Formula	Symmetry	Theory	Remark	Formation energy [eV per atom]	experiment
Mg2Ni	I4/mcm	MACE-MPA-0 (machine-learned potential)	-	-0.17	Mg2Ni (P6222): formation enthalpy -39.57 kJ/mol (calorimetry)
GeO2	I-4m2	rSCAN	doubtful: it includes the strain energy of another functional's geometry	-1.75	GeO2 (phase not stated): formation enthalpy -580 kJ/mol (298 K)
Ta5NbC6	P-6	SevenNet-0 (machine-learned potential)	-	-0.20	-
CdZnSe2	P3m1	r2SCAN	doubtful: it includes the strain energy of another functional's geometry	-0.77	-
Ir2PtNiSi4	Pm	r2SCAN	-	-0.69	-
TaNbC2	P-6m2	PBE	-	-0.48	-
W2MoSi6	Fmmm	PBE	-	-0.38	-
LuGa2AlO6	Cm	SevenNet-l3i5 (machine-learned potential)	-	-2.56	-
TaNbSe3Te	P3m1	r2SCAN+rVV10	doubtful: it includes the strain energy of another functional's geometry	-0.81	-
HfMo2N3	P-3m1	PET-OMat-S (machine-learned potential)	-	-0.70	-
rock-salt VC	Fm-3m	PET-OMat-S (machine-learned potential)	-	-0.48	formation enthalpy -100.83 kJ/mol (298 K)
Cd3SeTe2	P-3m1	PBEsol	-	-0.31	-
Ga2NAs	P3m1	PBEsol	-	-0.13	-
AlBAs2	P-6m2	PBE+D3	-	0.62	-
Ga3InSb4	P3m1	r2SCAN	doubtful: it includes the strain energy of another functional's geometry	-0.22	-
ZnHgSeTe	R3m	PBEsol	-	-0.28	-